Calculated properties

According to GGA-PBEsol, EuZn (Pnma, no. 62) has a DOS within ~0.4 eV of E_F of 2.397 states/eV per atom, a spin polarization near the Fermi level of 72.47 %, a G_VRH of 10.77 GPa, an E_VRH of 29.30 GPa, a maximum local spin moment of 6.857 μB and a Voigt-Reuss-Hill Poisson ratio ν_VRH of 0.360.

According to r2SCANh, HfSn2S5Se (Cm, no. 8) (at 0.5 GPa) has a calculated bandgap of 1.44 eV.

According to HISS, Ti2Ag (Cmcm) has a calculated bandgap of 0.00 eV.

According to MS-B86bl, ScAgSe2 (P-42_1m, no. 113) (on the lattice of TmAgSe2) has a calculated bandgap of 0.85 eV.

At the HSE level, Ba2PbZr2O7 (I4/mmm, no. 139) (at 10 GPa) shows a calculated lowest direct band-gap energy E_dir of 4.947 eV.

According to MACE-MPA-0 (machine-learned potential), YCuCoGe2 (I-4m2, no. 119) has a lowest Γ-point phonon frequency excluding acoustic modes (imaginary reported as negative) of 81.11 1/cm.

According to OFR2, MgLa2C2 (I4/mmm, no. 139) has a volume per atom of 20.9 Å³ per atom.

At the DFT-LDA level, RuPd3GeSi3 (R3, no. 146) (on the lattice of RuCo3GeSi3) shows a DOS within ~0.2 eV of E_F of 0.313 states/eV per atom.

At the PBEsol+SOC level, Fe3Al (triiron aluminide) (Fm-3m, no. 225) (-3.6% uniaxial strain along [111], other dimensions held) shows a DOS within ~0.2 eV of E_F of 0.949 states/eV per atom, a maximum local spin moment of 2.222 μB and a highest atom-resolved orbital moment m_L in absolute value of 0.048 μB. In the lab, unstrained Fe3Al (Fm-3m) shows an ordered moment of 2.18 μB (for Fe).

According to GGA-PBEsol, Zr3Ni4Ge4 (Immm, no. 71) has a DOS within ~0.4 eV of E_F of 0.439 states/eV per atom.

At the r²SCAN level, HfCrN (P4/nmm, no. 129) (+2% uniaxial strain along [001]) shows a DOS within ~0.2 eV of E_F of 0.454 states/eV per atom, a strain-induced change in total energy of 4.869 meV/atom and a tension-positive uniaxial stress of 7.001 GPa.

According to GGA-PBEsol, CuSn6Sb2 (P-62m) has a volume per atom of 25.2 Å³ per atom.

According to GGA-PBEsol, Ni7Cd (Fm-3m, no. 225) has a DOS within ~0.2 eV of E_F of 1.339 states/eV per atom, a spin polarization near the Fermi level of -67.23 % and a maximum local spin moment of 0.520 μB.

According to HSE, Zn3In2Se6 (R3, no. 146) has a volume per atom of 26.0 Å³ per atom.

According to GGA-PBEsol, Cs2KRuC6N6 (Fm-3m, no. 225) has a formation energy of -0.06 eV atom⁻¹.

According to TASK, Ti2Rh3 (Immm, no. 71) has a DOS within ~0.2 eV of E_F of 0.630 states/eV per atom.

At the r²SCAN level, TaMo3 (Immm) (-2% uniaxial strain along [001]) shows a DOS within ~0.2 eV of E_F of 0.435 states/eV per atom, an avg. Fermi velocity v_F of 7.772 10⁵ m/s, a strain-induced change in total energy of 5.958 meV/atom and a tension-positive uniaxial stress of -5.832 GPa.

According to SevenNet-0 (machine-learned potential), Ir2Pd2CoNi3Si4 (Amm2, no. 38) has a compression modulus of 234 GPa.

At the optB88-vdW level, Ta3Ru3Ga2 (R3m, no. 160) shows a DOS within ~0.2 eV of E_F of 0.666 states/eV per atom.

At the GGA-PBEsol level, CsScMnCl6 (P312) shows a magnetic moment of 0.56 μB/atom.

According to HSE, MgYAu2 (P4/mmm) has a compression modulus of 79 GPa.

According to GGA-PBEsol, Rh2MnGa (Fm-3m, no. 225) (on the lattice of Co2MnGa) has a magnetic moment of 1.00 μB/atom.

At the HSE level, HgGaTe2 (I4/mcm, no. 140) shows a DOS within ~0.2 eV of E_F of 0.319 states/eV per atom.

According to HSE, Ni3Fe3Cu2 (Cmmm, no. 65) has a formation energy of -0.04 eV atom⁻¹.